Simulation summary

[DFT (LDA)] L12 In3Sc (remark: doubtful): density of states within about 0.2 eV of the Fermi level = 0.503 states/eV per atom, mean Fermi velocity = 5.748 10⁵ m/s
[PBE0@PBE] ZB InP, -2% biaxial strain parallel to (110): computed band gap = 2.01 eV; vs observed: unstrained InP (F-43m): band gap = 1.42 eV
[vdW-DF-cx] WTaC [#156]: energy of formation = -0.41 eV/atom
[DFT-PBEsol] half-Heusler NiScSb, at 2.5 gigapascals (remark: doubtful: the gap is so narrow that the bands may be inverted): hole mass (harmonic mean over directions) = 0.362 m_e
[PBE+rVV10L] Ti2NbCN2 [I4mm], on the lattice of Ti2VCN2: computed band gap = 0.00 eV
[r2SCAN0] ordered Sn0.25Si0.75 [#42], +1% biaxial strain parallel to (001): computed smallest direct gap = 1.440 eV
[DFT-PBEsol] β-cristobalite SiO2 [#122]: volume = 15.1 Å³/atom; vs observed: SiO2 (P3221): volume = 12.55 Å³/atom (diffraction)
[PBE+D3(BJ)] InNaO2 [#166] (remark: doubtful): hole mass (harmonic mean over directions) = 1.475 m_e
[DFT-r2SCAN] TaNb2 [I4/mmm], on the lattice of TaMo2: resistivity times mean free path, ρλ (mean over directions) = 4.257 10⁻¹⁶ Ω m², resistivity times mean free path, ρλ (in the basal plane) = 3.954 10⁻¹⁶ Ω m², resistivity times mean free path, ρλ (along c) = 5.025 10⁻¹⁶ Ω m², Poisson's ratio (Hill average) = 0.399, longitudinal speed of sound in a polycrystal = 5.181 km/s, transverse speed of sound in a polycrystal = 2.124 km/s
[DFT-PBEsol] L12 SnPd3: lowest optical phonon at the zone centre (negative if imaginary) = 114.3 cm⁻¹
[DFT-PBEsol] RbCs2Cl3 [#164]: shear modulus (Hill average) = 10.58 GPa, Young's modulus (Hill average) = 26.79 GPa, highest zone-centre vibration of the computed cell = 121.6 cm⁻¹, energy of mixing from CsCl and RbCl in the Pm-3m structure = 6.889 meV/atom, Poisson's ratio (Hill average) = 0.266, longitudinal speed of sound in a polycrystal = 2.916 km/s
[PET-OMAD-S (machine-learned potential)] ordered Nb0.5Ta0.5Mo [#225]: longitudinal speed of sound in a polycrystal = 4.857 km/s, transverse speed of sound in a polycrystal = 2.133 km/s, elastic Debye temperature = 282.8 K
[PET-OMAD-S (machine-learned potential)] YAg [Pm-3m]: Poisson's ratio (Hill average) = 0.320, longitudinal speed of sound in a polycrystal = 3.834 km/s, transverse speed of sound in a polycrystal = 1.971 km/s, elastic Debye temperature = 231.2 K
[DFT (LDA)] tetragonal KHF2: computed band gap = 6.87 eV
[DFT (LDA)] TaP [P-6m2]: density of states within about 0.2 eV of the Fermi level = 0.156 states/eV per atom, mean Fermi velocity = 3.691 10⁵ m/s
[PET-OMat-S (machine-learned potential)] cubic BN: mean lattice thermal conductivity at 300 K = 731.2 W/(m K), mean lattice thermal conductivity at 300 K with a single isotope of each element = 1512 W/(m K); vs observed: thermal conductivity = 760 W/(m K) (cubic, 300 K)